Relaxed structures from a DFT study of InP (F-43m) with Ga on 1.56% of the In sites (3.1×10²⁰ cm⁻³); periodic array of neutral dopants, at the undoped r2SCAN+rVV10 lattice

They can include metastable forms, forms that only their symmetry keeps from distorting, and reference structures, such as a clean host or a free molecule. Many lattices were held, and may come from another functional.

A doped cell (1 Ga, 63 In and 64 P atoms), relaxed in r2SCAN on the undoped crystal's lattice:
128
Lattice="0 11.7714 11.7714 11.7714 0 11.7714 11.7714 11.7714 0" pbc="T T T"
Ga 0 0 0
In 2.915 2.915 0.001
In 5.886 5.886 0.002
In 8.857 8.857 0.001
P 1.387 1.387 1.387
P 10.385 10.385 1.387
P 4.4 4.4 1.464
P 7.372 7.372 1.464
In 2.915 0.001 2.915
In 0.001 2.915 2.915
In 5.881 2.942 2.942
In 2.942 5.881 2.942
In 8.829 5.891 2.942
In 5.891 8.829 2.942
In 11.771 8.857 2.915
In 8.857 11.771 2.915
P 4.4 1.464 4.4
P 1.464 4.4 4.4
P 7.358 4.413 4.413
P 4.413 7.358 4.413
P 10.307 7.372 4.4
P 7.372 10.307 4.4
P 13.241 10.302 4.412
P 10.302 13.241 4.412
In 5.886 0.002 5.886
In 2.942 2.942 5.881
In 8.829 2.942 5.891
In 0.002 5.886 5.886
In 5.886 5.886 5.886
In 11.769 5.886 5.886
In 2.942 8.829 5.891
In 8.829 8.829 5.881
In 14.713 8.83 5.883
In 5.886 11.769 5.886
In 11.771 11.771 5.887
In 8.83 14.713 5.883
P 7.372 1.464 7.372
P 4.413 4.413 7.358
P 10.307 4.4 7.372
P 1.464 7.372 7.372
P 7.358 7.358 7.358
P 13.243 7.357 7.357
P 4.4 10.307 7.372
P 10.3 10.3 7.357
P 16.185 10.3 7.357
P 7.357 13.243 7.357
P 13.243 13.243 7.357
P 10.3 16.185 7.357
In 5.891 2.942 8.829
In 2.942 5.891 8.829
In 8.829 5.881 8.829
In 14.713 5.883 8.83
In 5.881 8.829 8.829
In 11.771 8.829 8.829
In 17.659 8.83 8.83
In 8.829 11.771 8.829
In 14.714 11.772 8.829
In 5.883 14.713 8.83
In 11.772 14.714 8.829
In 8.83 17.659 8.83
In 8.857 0.001 8.857
In 11.771 2.915 8.857
In 0.001 8.857 8.857
In 2.915 11.771 8.857
P 7.372 4.4 10.307
P 13.241 4.412 10.302
P 4.4 7.372 10.307
P 10.3 7.357 10.3
P 16.185 7.357 10.3
P 7.357 10.3 10.3
P 13.243 10.3 10.3
P 19.131 10.302 10.302
P 4.412 13.241 10.302
P 10.3 13.243 10.3
P 16.186 13.243 10.3
P 7.357 16.185 10.3
P 13.243 16.186 10.3
P 10.302 19.131 10.302
P 10.385 1.387 10.385
P 1.387 10.385 10.385
In 8.857 2.915 11.771
In 5.886 5.886 11.769
In 11.771 5.887 11.771
In 8.829 8.829 11.771
In 14.714 8.829 11.772
In 2.915 8.857 11.771
In 5.887 11.771 11.771
In 11.771 11.771 11.771
In 17.656 11.771 11.771
In 8.829 14.714 11.772
In 14.714 14.714 11.771
In 11.771 17.656 11.771
P 10.302 4.412 13.241
P 7.357 7.357 13.243
P 13.243 7.357 13.243
P 4.412 10.302 13.241
P 10.3 10.3 13.243
P 16.186 10.3 13.243
P 7.357 13.243 13.243
P 13.243 13.243 13.243
P 19.131 13.241 13.241
P 10.3 16.186 13.243
P 16.185 16.185 13.243
P 13.241 19.131 13.241
In 8.83 5.883 14.713
In 5.883 8.83 14.713
In 11.772 8.829 14.714
In 8.829 11.772 14.714
In 14.714 11.771 14.714
In 11.771 14.714 14.714
In 17.659 14.713 14.713
In 14.713 17.659 14.713
P 10.3 7.357 16.185
P 7.357 10.3 16.185
P 13.243 10.3 16.186
P 10.3 13.243 16.186
P 16.185 13.243 16.185
P 13.243 16.185 16.185
P 19.129 16.186 16.186
P 16.186 19.129 16.186
In 8.83 8.83 17.659
In 11.771 11.771 17.656
In 14.713 14.713 17.659
In 17.657 17.657 17.657
P 10.302 10.302 19.131
P 13.241 13.241 19.131
P 16.186 16.186 19.129
P 19.129 19.129 19.129
